Calculated properties

With GGA-PBEsol, we obtain for InLiO₂ (space group P6₃/mmc) a lowest optical phonon at the zone centre (negative if imaginary) of -123.1 cm⁻¹, a mean electronic relative permittivity of 3.733 and a long-wavelength refractive index (mean over directions) of 1.932.

With rMGGAC, we obtain for RbZnCrF₆ (space group P312) a net moment of 0.3 μB/atom.

With HSE, we obtain for Al₂Ga₃N₃As₂ (space group C2) (biaxial ε∥ = +3%, (001) plane) a calculated smallest direct gap of 1.834 eV, a hole mass (harmonic mean over directions) of 0.406 m_e, an energy relative to the unstrained cell of 17.70 meV/atom and a mean in-plane stress, positive in tension of 6.318 GPa.

In experiments on unstrained NiWO4 (P2/c), the ordered moment is 2.25 μB (single crystal, for Ni, single-crystal neutron diffraction). Calculations on NiWO₄ (space group P2/c) (biaxial ε∥ = +2%, (010) plane) with HSE yield a largest spin moment on one atom of 1.739 μB and a median energy of the optical transitions of 7.948 eV.